Simulation summary

| compound | space group | case | experiment | functional | theoretical minimum direct energy gap [eV] |
|---|---|---|---|---|---|
| Mg2C | Fm-3m, no. 225 | - | - | HSE | 2.321 |
| InCuSTe | I212121, no. 24 | - | - | mBJ | 0.413 |
| RuAsP | Pmn21, no. 31 | -1.5% uniaxial strain along [001] | - | GGA-PBE | 0.859 |
| Zn2Mg3O5 | R-3m, no. 166 | - | - | DFT-LDA | 2.418 |
| zincblende AlAs | - | -4.5% biaxial strain in the (001) plane | unstrained AlAs (zincblende, F-43m): smallest direct gap 2.95 eV (300 K) | GGA-PBE | 1.935 |
| MgZnAl4S8 | F-43m | on the lattice of MgZnAl4Se8 | - | HSE06@PBE | 2.937 |
| CaCsI2Br | Pmmm, no. 47 | +2% biaxial strain in the (001) plane | - | HSE06@PBE | 4.632 |
| Zn2MgO3 | Imm2, no. 44 | +3.6% shear strain between [001] and [100] | Zn2MgO3 (alloy, P63mc): band gap 3.99 eV (film, optical transmission) | HSE06@PBE | 3.100 |